formula  space group  case  functional  remark  result  lab value
tetragonal CaTeO4 (calcium tellurate)  I4_1/a, tetragonal  -  SevenNet-l3i5 (machine-learned potential)  -  wavenumber of the lowest-lying optical phonon at the Brillouin zone centre (negative if imaginary) 71.80 cm⁻¹  -
orthorhombic Fe4NbHf2Ge4  Immm, orthorhombic  non-spin-polarized  r²SCAN  -  lattice parameter along the a axis 3.827 Å; b 6.446 Å; c-axis lattice parameter 12.80 Å; theoretical density 10.14 g cm⁻³; mean distance to the closest neighbouring atom 2.452 Å  -
tetragonal MnLaGe  P4/nmm, tetragonal  uniaxial strain ε = +2% along [001]  GGA-PBEsol  -  near-Fermi-level density of states (DOS, window half-width ≈ 0.2 eV) 0.782 states/eV per atom; spin polarisation in the vicinity of the Fermi level -70.06 %; maximum atom-resolved spin moment 2.021 μ_B; spin-orbit-induced magnetic anisotropy energy (positive for an easy axis) 0.201 meV atom⁻¹; magnetocrystalline anisotropy energy density (positive for an easy axis) 1.562 MJ/m³; orbital moment m_orb of the most strongly magnetic element 0.015 μ_B  unstrained MnLaGe (P4/nmm): ordered moment 3.58 μB (for Mn, 2 K, neutron powder diffraction)
rhombohedral Nb4C3P  R-3m, rhombohedral  -  TM  -  mean atomic volume 12.3 Å³ per atom  -
orthorhombic PdTbC2  Amm2, orthorhombic  -  MS-B86bl  -  near-Fermi-level density of states (DOS, window half-width ≈ 0.2 eV) 0.843 states/eV per atom; average electron speed at the Fermi level 1.268 10⁵ m/s; spin polarisation in the vicinity of the Fermi level -73.10 %; maximum atom-resolved spin moment 5.692 μ_B  -
orthorhombic SnAl2S4  Cmcm, orthorhombic  -  GGA-PBEsol  -  mean atomic volume 18.4 Å³ per atom  -
trigonal Sn4TeS7  P3m1, trigonal  (0001) in-plane biaxial strain of +3%, no out-of-plane cell relaxation  HISS  -  computed E_g 1.83 eV  -
gray arsenic  R-3m, rhombohedral  uniaxial strain ε = -2% along [1-100]  PET-OMAD-S+D3(BJ) (machine-learned potential)  doubtful: it relaxed to a cell whose proportions differ from the given one's by over 8%  E_strained − E_unstrained 2.391 meV atom⁻¹; longitudinal stress in uniaxial tension (+) or compression (−) -1.927 GPa  -
tetragonal BaCsP  P4/nmm, tetragonal  -  r2SCAN+D4  -  mean atomic volume 42.5 Å³ per atom  -
orthorhombic Cu4Y3As4  Immm, orthorhombic  -  r2SCAN+rVV10  -  formation energy per atom -0.86 eV/atom  -
TiMoReS6  P3m1  at 4 GPa  HSE06  -  net magnetization 0.10 Bohr magnetons per atom  -
RhPt3  P4/nmm  -  GGA-PBEsol  -  near-Fermi-level density of states (DOS, window half-width ≈ 0.2 eV) 1.667 states/eV per atom  -
tetragonal MoCs2OBr5  I4mm, tetragonal  -  CHGNet 0.3.0 (machine-learned potential)  -  mean atomic volume 37.1 Å³ per atom  -
triclinic C4H5N3O2  P1, triclinic  uniaxial strain ε = +1% along [010]  HSE06+D3  doubtful  electron band mass 2.67 m_0  -
tetragonal Hg2Au2La  I4/mmm, tetragonal  -  MACE-MPA-0 (machine-learned potential)  -  elastic constant C11 45.48 GPa; elastic constant C12 84.05 GPa; elastic constant C13 47.61 GPa; elastic constant C33 95.97 GPa; elastic constant C44 12.92 GPa  -
orthorhombic Hg4Rh3Ru3Cr2  Pmmm, orthorhombic  -  MACE-MPA-0 (machine-learned potential)  -  formation energy per atom 0.25 eV/atom  -